First-principles data

According to r²SCAN, the face-centered cubic Mg (100) surface has a work function of 3.68 eV. As measured, Mg (hcp, P63/mmc) has a work function of 3.64 eV (photoelectric).
According to r²SCAN, the (110) surface of V4Zn5 [I4/mmm] has a surface energy of 1.66 J/m².
At the r2SCAN+U level, V2O5 (vanadium oxide) [P-3m1] shows an energy of formation of -2.23 eV per atom. In experiments on V2O5 (Pmmn), the formation enthalpy is -373 kcal/mol (298 K).
According to DFT-LDA, γ′-TiCo3 (compare: mixture) has a volume in LDA of 10.62 Å³ per atom, a formation energy in LDA of -0.345 eV per atom and a largest moment on an atom in LDA of 0.00 μB. In the lab, it shows a volume of 11.38 Å³/atom (diffraction).
According to the study of a defect (r2SCAN, against HSE06's band edges), the point defect Pd_i in GaN (gallium nitride) has a defect's formation energy in mid-gap, under the growth that favours it of 7.41 eV and an interstitial's formation energy in mid-gap, from its element of 6.37 eV.
According to r2SCAN+rVV10, K2MoF5 [C2/c] has a bulk modulus of 38 GPa.
According to r²SCAN, the neutral point defect V_Hf in HfSiO4 [I41/amd] has a change of the net moment by a vacancy of 2 μB.
According to RPBE, the L12 ScIn3 (111) surface has an adsorption energy of H by RPBE of 0.23 eV.
According to r2SCAN+rVV10, CaAs2P [P-1] has a bulk modulus of 51 GPa.
At the r²SCAN level, YBiGeO5 [Pbca] shows a shear modulus of 55 GPa and a Young's modulus of 142 GPa.
At the HSE level, CaBi2Se2F4 [I4/mmm] shows a theoretical least direct gap of 2.39 eV.
At the r²SCAN level, Ba2SiTe4 [P21/m] shows a net moment of 0.00 μB per atom.